Computed values

Ga2Al5P4As3 [P1], neutral aluminum vacancy defect (VAl) (site 5 of 5), 28-atom host supercell | hybrid DFT (HSE06) (remark: doubtful: the moment doesn't fit the electron count, so bands are partly filled on this k-mesh) | calculated largest eigenvalue gap in the neighborhood of the Fermi level: 1.434 eV | calculated HOMO-LUMO energy gap ΔE_HL: 0.000 eV | net spin magnetisation per cell: 1.756 μ_B | maximum atom-resolved spin moment: 0.336 μ_B
β-Y2Si2O7, copper atom occupying a silicon lattice site (CuSi), 1 in every 6 substituted | DD-PBE0 | calculated largest eigenvalue gap in the neighborhood of the Fermi level: 4.069 eV | calculated HOMO-LUMO energy gap ΔE_HL: 3.573 eV | net spin magnetisation per cell: 3 μ_B | maximum atom-resolved spin moment: 1.205 μ_B
In8Te4Se3S [Pm], neutral Te vacancy (site 1 of 4), 32-atom cell | HSE06+D3(BJ) | calculated largest eigenvalue gap in the neighborhood of the Fermi level: 0.625 eV | calculated HOMO-LUMO energy gap ΔE_HL: 0.625 eV
AsP, silicon atom occupying an arsenic lattice site (SiAs) in a sheet, 1 in every 24 substituted | hybrid DFT (HSE06) | calculated largest eigenvalue gap in the neighborhood of the Fermi level: 1.376 eV | calculated HOMO-LUMO energy gap ΔE_HL: 0.000 eV
ScNiF5 [C2/c] | hybrid DFT (HSE06) (remark: not the ground state) | calculated largest eigenvalue gap in the neighborhood of the Fermi level: 6.057 eV | calculated HOMO-LUMO energy gap ΔE_HL: 6.057 eV | maximum atom-resolved spin moment: 1.801 μ_B
AuAlS2 [P4_2/m] | DFT (PBEsol) | calculated largest eigenvalue gap in the neighborhood of the Fermi level: 2.845 eV | calculated HOMO-LUMO energy gap ΔE_HL: 2.845 eV
orthorhombic Cd2SnO4 | rVV10+U | calculated largest eigenvalue gap in the neighborhood of the Fermi level: 0.511 eV | calculated HOMO-LUMO energy gap ΔE_HL: 0.511 eV
Ag2HgSiS4 [Pmn2_1] | hybrid DFT (HSE06) | calculated largest eigenvalue gap in the neighborhood of the Fermi level: 1.693 eV | calculated HOMO-LUMO energy gap ΔE_HL: 1.693 eV
rhombohedral InSe, titanium atom occupying a selenium lattice site (TiSe) (site 1 of 2), 1 in every 14 substituted | r2SCAN+D3(BJ) | calculated largest eigenvalue gap in the neighborhood of the Fermi level: 0.677 eV | calculated HOMO-LUMO energy gap ΔE_HL: 0.677 eV [observed: undoped InSe (γ, R3m): band gap 1.29 eV]
Cs2TaSI5 [I4mm], bromine atom occupying a sulfur lattice site (BrS), 1 in every 4 substituted | BEEF-vdW | calculated largest eigenvalue gap in the neighborhood of the Fermi level: 0.880 eV | calculated HOMO-LUMO energy gap ΔE_HL: 0.022 eV
stillwellite-type PbBPO5, neutral hydrogen interstitial (H(i)), 24-atom host supercell | hybrid DFT (HSE06) | calculated largest eigenvalue gap in the neighborhood of the Fermi level: 5.397 eV | calculated HOMO-LUMO energy gap ΔE_HL: 0.000 eV
hexagonal WSi2 [P6222], Ge substituting for Si, 1 in 18 | hybrid DFT (HSE06) | calculated largest eigenvalue gap in the neighborhood of the Fermi level: 0.444 eV | calculated HOMO-LUMO energy gap ΔE_HL: 0.444 eV [observed: WSi2 (hexagonal, P6222): band gap 0.4 eV (film, resistivity vs temperature)]
Ba3SnS4 [Pmm2], neutral tin vacancy defect (VSn), 32-atom host supercell | SCAN0 | calculated largest eigenvalue gap in the neighborhood of the Fermi level: 3.107 eV | calculated HOMO-LUMO energy gap ΔE_HL: 3.107 eV
Li7NbO6 [R3], neutral Nb interstitial, 28-atom cell | DFT-LDA | calculated largest eigenvalue gap in the neighborhood of the Fermi level: 2.358 eV | calculated HOMO-LUMO energy gap ΔE_HL: 0.000 eV
Ca3Co2O6 [R-3c] | HISS | calculated largest eigenvalue gap in the neighborhood of the Fermi level: 3.225 eV | calculated HOMO-LUMO energy gap ΔE_HL: 3.225 eV | maximum atom-resolved spin moment: 3.164 μ_B [observed: ordered moment 5.25 μB (trigonal, single crystal, for Co, magnetometry); Ca3Co2O6 (R-3c): band gap 1.35 eV (film, UV-visible absorption)]
scheelite-type HfGeO4, zinc atom occupying a germanium lattice site (ZnGe), 1 in every 4 substituted | hybrid DFT (HSE06) | calculated largest eigenvalue gap in the neighborhood of the Fermi level: 4.060 eV | calculated HOMO-LUMO energy gap ΔE_HL: 1.532 eV | net spin magnetisation per cell: 2 μ_B | maximum atom-resolved spin moment: 0.684 μ_B
Cd5Zn5S8Te2 [P1], antimony atom occupying a cadmium lattice site (SbCd) (site 5 of 5), 1 in every 10 substituted | r2SCAN+D3(BJ) | calculated largest eigenvalue gap in the neighborhood of the Fermi level: 0.580 eV | calculated HOMO-LUMO energy gap ΔE_HL: 0.513 eV
Ti2TeSe6, vanadium atom occupying a tellurium lattice site in a sheet, 1 in every 5 substituted | HISS (remark: doubtful) | calculated largest eigenvalue gap in the neighborhood of the Fermi level: 1.040 eV
InBN2 [I-42d] | hybrid DFT (HSE06) | calculated largest eigenvalue gap in the neighborhood of the Fermi level: 3.051 eV | calculated HOMO-LUMO energy gap ΔE_HL: 3.051 eV
ScAsO3 [R3m], tin atom occupying an arsenic lattice site (SnAs), 1 in every 7 substituted | hybrid DFT (HSE06) | calculated largest eigenvalue gap in the neighborhood of the Fermi level: 3.199 eV | calculated HOMO-LUMO energy gap ΔE_HL: 1.800 eV | net spin magnetisation per cell: 1 μ_B | maximum atom-resolved spin moment: 0.418 μ_B
Ga2Te5 [I4/m], calcium atom occupying a tellurium lattice site (CaTe) (3-fold site), 1 in every 20 substituted | DD-RSH-CAM | calculated largest eigenvalue gap in the neighborhood of the Fermi level: 1.430 eV | calculated HOMO-LUMO energy gap ΔE_HL: 1.430 eV [observed: Ga2Te5 (I4/m): smallest direct gap 1.36 eV (film, optical absorption corrected for scattering)]
Ba2Sc2O5 [Ima2], neutral oxygen vacancy defect (VO) (6-fold site), 36-atom host supercell | B3LYP (remark: doubtful: a hybrid seldom loses a moment, so this one has probably kept a false state from its start) | calculated largest eigenvalue gap in the neighborhood of the Fermi level: 2.558 eV | net spin magnetisation per cell: 0.000 μ_B | maximum atom-resolved spin moment: 0.079 μ_B
KH8N3 [C222_1], carbon atom occupying a nitrogen lattice site (CN) (3-fold site), 1 in every 18 substituted | DD-RSH-CAM | calculated largest eigenvalue gap in the neighborhood of the Fermi level: 5.281 eV | calculated HOMO-LUMO energy gap ΔE_HL: 5.281 eV | net spin magnetisation per cell: 1 μ_B | maximum atom-resolved spin moment: 0.475 μ_B
Mg2CuAs2O8 [P-1], neutral O vacancy (site 4 of 4), 26-atom cell | hybrid DFT (HSE06) (remark: doubtful) | calculated largest eigenvalue gap in the neighborhood of the Fermi level: 3.059 eV
Zn8S3Se4Te [Pm], Sb substituting for S (site 1 of 3), 1 in 6 | DFT (PBEsol) (remark: doubtful) | calculated largest eigenvalue gap in the neighborhood of the Fermi level: 0.501 eV
ordered Ge0.5Si0.5O2 [P-42_1m], neutral silicon vacancy defect (VSi), 24-atom host supercell | DFT (PBEsol) (remark: doubtful: the moment doesn't fit the electron count, so bands are partly filled on this k-mesh) | calculated largest eigenvalue gap in the neighborhood of the Fermi level: 2.821 eV | calculated HOMO-LUMO energy gap ΔE_HL: 0.000 eV
X2-Sc2SiO5 [C2/c] | DFT (PBEsol) | calculated largest eigenvalue gap in the neighborhood of the Fermi level: 4.548 eV | calculated HOMO-LUMO energy gap ΔE_HL: 4.548 eV
Al2TaNbO8 [Cm], nitrogen atom occupying an oxygen lattice site (NO) (site 8 of 8), 12.5% N-doped | evGW0@r2SCAN | calculated largest eigenvalue gap in the neighborhood of the Fermi level: 2.801 eV | calculated HOMO-LUMO energy gap ΔE_HL: 2.801 eV
Ga2BN3 [Imm2], neutral nitrogen vacancy defect (VN) (next to 1 B), 30-atom host supercell | hybrid DFT (HSE06) | calculated largest eigenvalue gap in the neighborhood of the Fermi level: 2.309 eV | calculated HOMO-LUMO energy gap ΔE_HL: 0.916 eV | net spin magnetisation per cell: 1 μ_B | maximum atom-resolved spin moment: 0.225 μ_B
AgNO3 [R-3c], cadmium atom occupying a silver lattice site (CdAg), 1 in every 6 substituted | hybrid DFT (HSE06) | calculated largest eigenvalue gap in the neighborhood of the Fermi level: 3.046 eV | calculated HOMO-LUMO energy gap ΔE_HL: 0.000 eV
Zn4B6O13 [I-43m], selenium atom occupying an oxygen lattice site (SeO) (4-fold site), 3.85% Se-doped | DFT-LDA | calculated largest eigenvalue gap in the neighborhood of the Fermi level: 3.379 eV | calculated HOMO-LUMO energy gap ΔE_HL: 3.379 eV [observed: undoped Zn4B6O13 (I-43m): band gap 5.8 eV]
Ca3SiO [Pm-3m], phosphorus atom occupying a silicon lattice site (PSi), 1 in every 7 substituted | DFT (r2SCAN) | calculated largest eigenvalue gap in the neighborhood of the Fermi level: 0.295 eV | calculated HOMO-LUMO energy gap ΔE_HL: 0.000 eV [observed: undoped Ca3SiO (Pnma): band gap 0.87 eV (powder, diffuse reflectance)]